Calculated properties

The (010) surface of CdHg4Se4Te (Imm2) (9.0 Å film) was studied in PBE, where its surface energy equals 0.1 J/m².
Within AM05, the (001) surface of body-centered cubic K (5.2 Å thick layer) is found to have a work function of 2.1 eV. In the lab, K (bcc, Im-3m) shows a work function of 2.24 eV.
A neutral Cs vacancy (site 3 of 3) in CsMnCl3 (R3m) (30-atom cell) was studied in PBEsol, where its net spin moment of the cell equals 9.001 μB and its largest spin moment on one atom equals 4.320 μB.
Within PBE0@PBE, a sheet of 2H-MoTe2 (P63/mmc) (1 layer) is found to have a calculated smallest direct gap of 2.341 eV. As measured, bulk MoTe2 (P63/mmc) has a smallest direct gap of 1.03 eV (room-temperature photoluminescence).
A sheet of 2H-GaS (N = 3 layers) was studied in PBE0@PBE, where its electron affinity equals 3.4 eV.
Within PET-OMat-S (machine-learned potential), an indium-for-silicon substitution (site 3 of 4) in ordered Sn0.2Si0.8C (No. 160) (substitution level 1/16) is found to have a substitution energy of 3.5 eV.
Al4Cu2CoIr (No. 35) was studied in PBE, where its density of states within about 0.4 eV of the Fermi level equals 0.110 states/eV per atom.
Within PBE+D3, CdCl2 (No. 115) (remark: doubtful: it includes the strain energy of another functional's geometry) is found to have a formation energy of -1.1 eV per atom. In the lab, CdCl2 (R-3m) shows a formation enthalpy of -391 kJ/mol (298 K, thermochemical tables).
A sheet of alpha-GeSe (No. 62) (N = 3 layers) was studied in rVV10, where its electron affinity equals 3.8 eV. Experiment gives GeSe (Pnma) an electron affinity of 4.27 eV (ionisation energy less the band gap).
Within PBEsol, an arsenic-for-silicon substitution (site 2 of 4) in ordered Ge0.3Si0.7 (No. 44) (with 2.86% arsenic) is found to have a lattice constant a of 3.899 Å, a lattice constant b of 19.50 Å, a lattice constant c of 5.498 Å, a mean distance from the doped site to its 4 nearest neighbours of 2.463 Å and a change in volume per atom of 0.007 %.
A neutral antimony antisite on the gallium site (site 1 of 3) in AlGa5Sb6 (No. 3) (24-atom cell, chemical potentials of the pure elements) was studied in PBE (remark: doubtful: it relaxed to a cell whose proportions differ from the given one's by over 8%), where its formation energy equals 1.6 eV.
Within r2SCAN, GeSb2S2Te2 (No. 160) is found to have a calculated smallest direct gap of 0.814 eV.
The (11-20) surface of Pb3Ge2Si (No. 156) (9.0 Å thick layer) was studied in PBEsol+D3, where its work function equals 4.3 eV.
Within PBEsol, layered TiLiO2 is found to have a lattice constant a of 2.876 Å and a lattice constant c of 14.81 Å.
Within PET-OMAD-S (machine-learned potential), Cd6Zn4S6Te3Se (P1) is found to have a transverse speed of sound in a polycrystal of 1.988 km/s and an elastic Debye temperature of 226.8 K.
Within PET-MAD-S 1.6 (machine-learned potential), the (11-20) surface of Ga2NAs (No. 160) (5.4 Å thick layer) is found to have a surface energy of 0.5 J/m².
Within Stillinger-Weber (force field), ordered ZnS0.6Se0.2Te0.2 (No. 44) is found to have a shear modulus (Hill average) of 28.39 GPa, a Young's modulus (Hill average) of 76.78 GPa, a Poisson's ratio (Hill average) of 0.352, a longitudinal speed of sound in a polycrystal of 5.147 km/s, a transverse speed of sound in a polycrystal of 2.458 km/s and an elastic Debye temperature of 292.6 K.
The (100) surface of NaN3 (No. 12) (17.7 Å thick layer) was studied in optB86b-vdW, where its ionization potential equals 5.6 eV.
Within PBE, Ta3WO8 (No. 65) is found to have a lattice constant a of 7.050 Å, a lattice constant b of 7.084 Å, a lattice constant c of 5.693 Å, a density of 9.983 g/cm³, a mean distance to the nearest neighbour of 2.017 Å and a shortest distance between two atoms of 1.995 Å.
Within PBE, a neutral native germanium interstitial in SnSi4C3Ge2 (No. 8) (30-atom supercell) is found to have a largest shift of a host atom of 2.040 Å.
The (100) surface of orthorhombic NiGe (5.4 Å thick layer) was studied in LDA, where its surface energy equals 2.0 J/m².
TiPbCaSrO6 (No. 82) was studied in RPBE (remark: doubtful: it includes the strain energy of another functional's geometry), where its formation energy equals -2.2 eV per atom.
A sheet of ZrSn2S6 (C2/m) (2 layers) was studied in HSE06@PBE, where its ionization potential equals 7.2 eV.
The (0001) surface of Co2Fe (No. 164) (6.2 Å thick layer) was studied in PBEsol, where its density of states within about 0.2 eV of the Fermi level equals 1.125 states/eV per atom, its spin polarisation near the Fermi level equals -72.37 % and its largest spin moment on one atom equals 2.607 μB.